At the SevenNet-0 (machine-learned potential) level, Li2NbAsO6 (space group R-3) shows an incompressibility of 152 GPa.
According to HSE06, RuFrF₆ (space group No. 148) has a calculated energy band gap of 3.83 eV.
According to N12, Li₃H₃N₂ (space group No. 6) has a ΔH_f of -0.39 eV atom⁻¹.
At the PBEsol level, InCd₂Sc₃La₃Mg₃ (space group No. 44) shows a ΔH_f of -0.21 eV atom⁻¹.
According to r²SCAN, Cu₂CoLa (space group No. 160) has a calculated energy band gap of 0.00 eV.
According to r²SCAN, Ga₃Y₄Ag (space group No. 123) has a volumetric mass density of 6.052 g/cm^3, an average nearest-neighbor distance ⟨d_NN⟩ of 3.101 Å, a lattice parameter a of 5.049 Å, a c lattice constant of 7.241 Å and an average distance from the Ag site to its 8 nearest neighbors of 3.118 Å.
According to HSE06, CsBiN (space group C2/m) (+2% biaxial strain in the (010) plane) (remark: doubtful: it relaxed to a cell whose proportions differ from the given one's by over 8%) has a calculated energy band gap of 0.00 eV.
According to r²SCAN, Cd₃HgTe₄ (space group No. 121) has a calculated smallest valence-to-conduction band gap at the same k-point of 0.709 eV. In experiments on Cd0.75Hg0.25Te (alloy, F-43m), the optical gap is 1.03 eV (film, electrodeposited, annealed at 300 C, optical absorption).
According to r²SCAN, β-Y₂Si₂O₇ (space group No. 12) has a volumetric mass density of 4.007 g/cm^3, an average nearest-neighbor distance ⟨d_NN⟩ of 1.740 Å, a lattice parameter a of 6.884 Å, a length of lattice vector b of 8.991 Å, a c lattice constant of 4.733 Å and a conventional-cell β of 101.8 deg. Experiment gives Y2Si2O7 (C2/m) a density of 4.02 g/cm³ (β, theoretical (X-ray) density) and a = 6.873, b = 8.97, c = 4.718 Å (298 K, on the paper's own axes).
At the vdW-DF3-opt2 level, Zn₄HgCdS₂Te₄ (space group No. 21) shows a calculated energy band gap of 0.33 eV.
At the r²SCAN level, Sr3InO (space group Pm-3m) (+2% biaxial strain in the (001) plane) (remark: without LO-TO splitting) shows a highest phonon wavenumber at q = 0 (without LO–TO splitting) of 278 cm-1.
At the AM05 level, La3Zn2Sn2 (space group Immm) shows a ΔH_f of -0.57 eV atom⁻¹.
At the MACE-MPA-0 (machine-learned potential) level, Li₆NCl₃ (space group No. 164) shows an atomic volume of 14.3 Å³ per atom.
At the HSE06 level, Al₂Ga₂P₃Sb (space group No. 156) shows a calculated energy band gap of 0.52 eV.
At the r²SCAN level, MgZnSSe (space group Cc) shows a volumetric mass density of 3.666 g/cm^3, an average nearest-neighbor distance ⟨d_NN⟩ of 2.403 Å, a lattice parameter a of 8.033 Å, a length of lattice vector b of 8.032 Å, a c lattice constant of 6.895 Å and a conventional-cell β of 125.2 deg.
At the LDA level, In₃Ti (space group No. 139) shows an atomic volume of 19.8 Å³ per atom.